DFT results

Q: What does PET-MAD-S 1.6 (machine-learned potential) give for orthorhombic Bi2Ti [Fddd, #70]?
A: The atomic volume is 24.7 A^3/atom.

Task: estimate the r2SCAN result for In4B4P2Sb3As3 [Fmm2].
Answer: atomic volume 21.8 A^3/atom

Task: estimate the PBEsol result for tetragonal Rb2PoCl6 [I4/m, #87].
Answer: atomic volume 30.8 A^3/atom

Q: What does PBEsol give for LuAg2O4 [I41/a]?
A: The atomic volume is 12.0 A^3/atom.

Task: estimate the r2SCAN result for Cu8Zn4Al7Ga [Fmm2].
Answer: atomic volume 14.4 A^3/atom

Task: estimate the PBEsol result for tetragonal Ni4Fe [I4/m, #87].
Answer: atomic volume 10.5 A^3/atom

Q: What does PET-OMat-S (machine-learned potential) give for orthorhombic Al8Ir4CuFe [Pmmm, #47]?
A: The atomic volume is 14.9 A^3/atom.

Q: What does PBEsol give for tetragonal In4TaTi5 [P4/mmm, #123]?
A: The atomic volume is 18.3 A^3/atom.

Q: What does r2SCAN give for cubic AlNiRh2 [Fm-3m, #225]?
A: The atomic volume is 12.9 A^3/atom.

Task: estimate the r2SCAN+rVV10 result for orthorhombic GaNiIr2Ti3Si2 [Amm2, #38].
Answer: atomic volume 13.9 A^3/atom

Q: What does r2SCAN give for Y4C2Te [R-3m]?
A: The atomic volume is 23.1 A^3/atom.

Q: What does r2SCAN give for monoclinic Al4Pt2Co [P2/m, #10]?
A: The atomic volume is 14.4 A^3/atom.

Q: What does PET-MAD-S 1.6 (machine-learned potential) give for tetragonal Nb4N5 [I4/m, #87]?
A: The atomic volume is 11.2 A^3/atom.
In the lab, it shows a volume of 11.28 Å³/atom (diffraction).

Q: What does r2SCAN give for Co4Al3Ga5 [P-43m]?
A: The atomic volume is 14.6 A^3/atom.

Task: estimate the PBEsol result for tetragonal AgPd2Sc3 [P4/mmm, #123].
Answer: atomic volume 18.1 A^3/atom

Task: estimate the PBEsol result for tetragonal Sc5SiS4 [I4/m, #87].
Answer: atomic volume 17.6 A^3/atom

Task: estimate the HSE06 result for fergusonite lutetium niobate.
Answer: atomic volume 11.9 A^3/atom

Q: What does r2SCAN give for monoclinic Pb3SSe2 [C2/m, #12]?
A: The atomic volume is 28.5 A^3/atom.

Q: What does r2SCAN give for monoclinic PdCsBr3 [C2/m, #12]?
A: The atomic volume is 37.5 A^3/atom.

Task: estimate the MACE-MPA-0 (machine-learned potential) result for monoclinic Ta2ScYO8 [P2, #3].
Answer: atomic volume 12.6 A^3/atom

Task: estimate the PBEsol result for hexagonal SnPd2 [P-62m, #189].
Answer: atomic volume 16.6 A^3/atom

Q: What does LDA give for Nb6SnPb [Pm-3]?
A: The atomic volume is 17.9 A^3/atom.

Task: estimate the PBEsol result for Ba4SiGeTe8 [Pm].
Answer: atomic volume 36.2 A^3/atom

Q: What does r2SCAN+rVV10 give for VCo [Pm-3m]?
A: The atomic volume is 11.9 A^3/atom.

Q: What does r2SCAN give for Cu3Au-type Pt3Mg?
A: The atomic volume is 15.2 A^3/atom.
Experiment gives Pt3Mg (P4/mmm) a volume of 14.00 Å³/atom (diffraction).

Task: estimate the PBEsol result for La2PbGe2 [P4/mbm].
Answer: atomic volume 26.2 A^3/atom

Q: What does PET-OMat-S (machine-learned potential) give for tetragonal Cd2Mg2S3Se [P4/mmm, #123]?
A: The atomic volume is 20.2 A^3/atom.

Q: What does SevenNet-l3i5 (machine-learned potential) give for orthorhombic Ga3In2AsSb4 [Imm2, #44]?
A: The atomic volume is 31.0 A^3/atom.

Q: What does r2SCAN give for ZrTiPd2Cu2Al2 [P-4m2]?
A: The atomic volume is 15.0 A^3/atom.

Task: estimate the PBEsol result for trigonal TiCdTeO6 [P312, #149].
Answer: atomic volume 12.3 A^3/atom

Q: What does PBEsol give for Mg4Zn3NiO8 [P3m1]?
A: The atomic volume is 11.8 A^3/atom.

Q: What does rVV10 give for rhombohedral Mn3CrTe8 [R-3m, #166]?
A: The atomic volume is 27.3 A^3/atom.